Computed values

PBE+D3(BJ) gives ReMoS$_3$Te [P3m1] an electronic density of states near the Fermi level (within about 0.4 eV) of 0.312 states/eV per atom.

DFT (PBE) predicts that NiPdSi$_2$(001) surface [P2$_1$/m] (film thickness 11.7 Å) has an electronic density of states near the Fermi level (within about 0.2 eV) of 0.409 states/eV per atom.

r2SCAN meta-GGA gives In$_3$Sc$_2$YN$_6$ [C2/m] an E$_{form}$ of -1.02 eV per atom.

When BiNaS2 (alloy, Fm-3m) is measured, the band gap is 1.4 eV (nanostructure, optical absorption). B3LYP predicts that BiNaS$_2$ [R$\bar{3}$m] has a calculated maximum gap around the Fermi energy of 2.608 eV and a calculated gap between the highest occupied and lowest unoccupied levels of 2.608 eV.

SevenNet-l3i5 (machine-learned potential) gives carbon on the nitrogen site (next to 4 Ga) in AlGa$_5$N$_3$P$_3$ [P3m1] (1 out of 12) a substitutional energy of 1.01 eV.

DFT (PBEsol) predicts that the (100) surface of GeSiN2O [P21] (9.6 Å film) has a surface energy γ of 1.75 J/m2.

PBE+D3(BJ) gives InMg [P4/mmm] an electronic density of states near the Fermi level (within about 0.2 eV) of 0.406 states/eV per atom and a mean carrier speed at the Fermi energy of 13.00 10⁵ m/s.

Experimentally, AlTi2C (P63/mmc) has a = 3.06, c = 13.62 Å (H phase, Cr2AlC type). DFT (PBEsol) predicts that AlTi$_2$C MAX phase has a lattice constant a of 3.039 Å and a lattice parameter c of 13.64 Å.